Simulation summary

Mg₈SeTe₇ in Pmm2, +4.5% uniaxial strain along [010], other dimensions held | DFT-PBEsol | conduction-band effective mass 0.17 m_0
UNiBi₂ in P4/nmm | r²SCAN+SOC (remark: not the ground state) | magnetic moment 0.52 μB/atom
Al4SiC4 in P63mc | BLYP (remark: doubtful: it includes the strain energy of another functional's geometry) | enthalpy of formation -0.30 eV per atom
ζ′-Au₅Sn, -4.5% biaxial strain in the (11-20) plane | DFT-r2SCAN | cell length a 5.107 angstrom | c 13.88 angstrom | mean nearest-neighbour distance 2.833 angstrom | minimum first-shell distance around Sn 2.834 angstrom | εzz (z normal to the (112̄0) plane) 10.61 %; vs experiment: unstrained Au5Sn (R32): a = 5.092, c = 14.333 Å (diffraction)
Ag₂ZnSiSSe₃ in P1 | DFT-HSE06 | average volume per atom 23.5 Å³/atom
Zr₃N₄ (trizirconium tetranitride) in Pnma | DFT-PBEsol | average volume per atom 12.1 Å³/atom; vs experiment: Zr3N4 (I-43d): volume = 10.94 Å³/atom (diffraction)
CrN (chromium(III) nitride) in P6̄m2 | DFT (LDA) (remark: doubtful: it includes the strain energy of another functional's geometry) | enthalpy of formation -0.96 eV per atom; vs experiment: CrN (Fm-3m): formation enthalpy = -123.1 kJ/mol (298 K)
manganese aluminium boride MAB phase in Cmmm, spins up-up-down | DFT-PBEsol | cell length a 2.870 angstrom | lattice parameter b 10.99 angstrom | c 2.796 angstrom | crystal density 5.966 g/cm^3 | mean nearest-neighbour distance 1.991 angstrom; vs experiment: Mn2AlB2 (orthorhombic Fe2AlB2-type MAB phase, Cmmm): a = 2.919, b = 11.06, c = 2.901 Å (ceramic, XRD Rietveld refinement, on the paper's own axes)
LiZnCl3 in Cmc21 | PET-OMat-S (machine-learned potential) (remark: doubtful: it includes the strain energy of another functional's geometry) | enthalpy of formation -1.57 eV per atom
brownmillerite barium indium oxide | DFT-r2SCAN | onset energy of strong light absorption (abs. coeff. 10/μm) 3.467 eV | reflectance at 589 nm 14.32 % | refractive index at 589 nm 2.217 | imaginary part of the refractive index at 589 nm 0.029 | refractive index at 193 nm 2.315 | imaginary part of the refractive index at 193 nm 0.647
Ta₅Mo in P3̄m1 | MACE-MPA-0 (machine-learned potential) | wavenumber of the lowest-lying optical phonon at the Brillouin zone centre (negative if imaginary) 99.11 cm-1
LiAgCu₄Ga₂S₈ in Amm2, -1% biaxial strain in the (010) plane | DFT-r2SCAN | average volume per atom 18.7 Å³/atom